Computed values

r2SCAN gives Hf₂Rh [No. 139] a near-Fermi-level density of states (DOS, window half-width ≈ 0.2 eV) of 0.681 states/eV per atom and a Fermi velocity averaged over the Fermi surface of 3.925 10⁵ m/s. r2SCAN gives BaScIrO6 [P312] a near-Fermi-level density of states (DOS, window half-width ≈ 0.2 eV) of 0.523 states/eV per atom, a near-EF spin polarization of 99.98 % and a highest spin moment of any atom of 1.094 μ_B. r2SCAN gives TaNbInC [No. 164] a near-Fermi-level density of states (DOS, window half-width ≈ 0.2 eV) of 0.409 states/eV per atom, a G_Hill of 106.4 GPa, a Hill-averaged Young's modulus of 265.7 GPa, a C11 of 309.2 GPa, a C12 of 82.55 GPa and a C13 of 126.3 GPa. LDA predicts that WAsBi [No. 139] has a near-Fermi-level density of states (DOS, window half-width ≈ 0.2 eV) of 0.716 states/eV per atom. PBEsol gives W₃Sn [No. 223] a near-Fermi-level density of states (DOS, window half-width ≈ 0.2 eV) of 0.534 states/eV per atom, a G_Hill of 116.9 GPa, a Hill-averaged Young's modulus of 305.2 GPa, a C11 of 482.4 GPa, a C12 of 150.2 GPa and a C44 of 92.18 GPa. LDA gives Hf4Nb4Mo [I4/mmm] (+2.4% uniaxial strain along [100]) a near-Fermi-level density of states (DOS, window half-width ≈ 0.2 eV) of 1.488 states/eV per atom. vdW-DF-C09 gives CoCuBi3 [P63mc] a near-Fermi-level density of states (DOS, window half-width ≈ 0.2 eV) of 0.802 states/eV per atom. TASK gives TiSTe [No. 156] ((0001) biaxial strain, ε = +1.2%) a near-Fermi-level density of states (DOS, window half-width ≈ 0.2 eV) of 0.314 states/eV per atom. MS-B86bl predicts that Ti₅IrGa₂ [No. 139] has a near-Fermi-level density of states (DOS, window half-width ≈ 0.2 eV) of 0.659 states/eV per atom. HSE06 predicts that Nb2MnIn [P4/mmm] (-1.5% biaxial strain in the (001) plane) has a near-Fermi-level density of states (DOS, window half-width ≈ 0.2 eV) of 0.386 states/eV per atom and a Fermi velocity averaged over the Fermi surface of 6.264 10⁵ m/s. rev-vdW-DF2 gives TaPdTe₄ [No. 8] ((100) biaxial strain, ε = +1%) a near-Fermi-level density of states (DOS, window half-width ≈ 0.2 eV) of 0.539 states/eV per atom, a strain energy of 1.503 meV/atom and a mean in-plane stress (negative in compression) of 0.950 GPa. PBEsol gives ordered Hf₀.₅Ti₂.₅C₂ [No. 156] (at 8 GPa) a near-Fermi-level density of states (DOS, window half-width ≈ 0.2 eV) of 0.313 states/eV per atom. SCAN gives titanium monosilicide [No. 123] (fixed TiAl cell) (remark: doubtful) a near-Fermi-level density of states (DOS, window half-width ≈ 0.2 eV) of 0.588 states/eV per atom. MS-B86bl gives Hg₂PoTe [No. 123] (uniaxially strained by +3% along [110], zero transverse strain) a near-Fermi-level density of states (DOS, window half-width ≈ 0.2 eV) of 0.596 states/eV per atom, a Fermi velocity averaged over the Fermi surface of 8.070 10⁵ m/s and a uniaxial stress σ (positive in tension) of 2.251 GPa. r2SCAN predicts that Nb₂MoGe₂ [No. 127] has a near-Fermi-level density of states (DOS, window half-width ≈ 0.2 eV) of 0.583 states/eV per atom, a G_Hill of 104.1 GPa, a Hill-averaged Young's modulus of 265.7 GPa, a C11 of 329.4 GPa, a C12 of 148.8 GPa and a C13 of 139.1 GPa. GAM gives Hf₃ScP₂ [No. 115] (fixed Hf₃ScAs₂ cell) a near-Fermi-level density of states (DOS, window half-width ≈ 0.2 eV) of 0.616 states/eV per atom. vdW-DF-cx gives CrV3P4 [Pm] (-1% biaxial strain in the (001) plane) (remark: doubtful: the average over energy may be far from the value at the Fermi level itself, and can even change the other way) a near-Fermi-level density of states (DOS, window half-width ≈ 0.2 eV) of 0.537 states/eV per atom. r²SCAN+SOC gives NbCu₂Al [No. 123] a near-Fermi-level density of states (DOS, window half-width ≈ 0.2 eV) of 0.585 states/eV per atom. SG4 gives Zr₂RuPt₃Si₄ [No. 115] (at 15 GPa) a near-Fermi-level density of states (DOS, window half-width ≈ 0.2 eV) of 0.328 states/eV per atom. MGGAC gives TiSnSe2Te2 [P2/m] a near-Fermi-level density of states (DOS, window half-width ≈ 0.2 eV) of 0.344 states/eV per atom. r2SCAN predicts that CeNiAs2 [P4/nmm] has a near-Fermi-level density of states (DOS, window half-width ≈ 0.2 eV) of 1.037 states/eV per atom, a near-EF spin polarization of -54.20 % and a highest spin moment of any atom of 0.352 μ_B. LDA predicts that Zr₂TaTe₆ [No. 12] has a near-Fermi-level density of states (DOS, window half-width ≈ 0.2 eV) of 0.484 states/eV per atom. MN12-L predicts that Mg4Pt2Ag [R-3m] (-1.6% biaxial strain in the (0001) plane) has a near-Fermi-level density of states (DOS, window half-width ≈ 0.2 eV) of 0.360 states/eV per atom. rev-vdW-DF2 gives PtAs₂O₂ [No. 166] (remark: doubtful) a near-Fermi-level density of states (DOS, window half-width ≈ 0.2 eV) of 0.364 states/eV per atom. LDA predicts that ScNiAl2 [Cmcm] (+3.6% uniaxial strain along [100], other dimensions held) has a near-Fermi-level density of states (DOS, window half-width ≈ 0.2 eV) of 0.485 states/eV per atom. revTPSS predicts that Na₅CuN₂ [No. 139] (+0.5% [001] uniaxial strain) has a near-Fermi-level density of states (DOS, window half-width ≈ 0.2 eV) of 0.431 states/eV per atom. r2SCAN predicts that Mo₂Cu₃Ni₃ [No. 187] has a near-Fermi-level density of states (DOS, window half-width ≈ 0.2 eV) of 1.238 states/eV per atom. LDA predicts that Zr3NbCN3 [Amm2] has a near-Fermi-level density of states (DOS, window half-width ≈ 0.2 eV) of 0.322 states/eV per atom. HSE06 predicts that Cd₂Hg₃S₂Te₃ [No. 44] has a near-Fermi-level density of states (DOS, window half-width ≈ 0.2 eV) of 0.245 states/eV per atom. PBEsol gives Zr₄Pt₂NiPd [No. 6] ((001) biaxial strain, ε = +1.6%) a near-Fermi-level density of states (DOS, window half-width ≈ 0.2 eV) of 0.798 states/eV per atom, a strain energy of 4.429 meV/atom and a mean in-plane stress (negative in compression) of 2.376 GPa. r2SCAN predicts that D03 Fe₃Ge ((110) biaxial strain, ε = +1%) has a near-Fermi-level density of states (DOS, window half-width ≈ 0.2 eV) of 0.689 states/eV per atom, a Fermi velocity averaged over the Fermi surface of 4.078 10⁵ m/s, a near-EF spin polarization of -42.72 % and a highest spin moment of any atom of 2.630 μ_B. Experimentally, unstrained Fe3Ge (Pm-3m) has an ordered moment of 2.2 μB (for Fe, magnetization and Mossbauer spectroscopy). r2SCAN predicts that Au₄In₃Sb₃ [No. 156] ((0001) biaxial strain, ε = +2%) has a near-Fermi-level density of states (DOS, window half-width ≈ 0.2 eV) of 0.358 states/eV per atom, a strain energy of 5.527 meV/atom and a mean in-plane stress (negative in compression) of 1.885 GPa.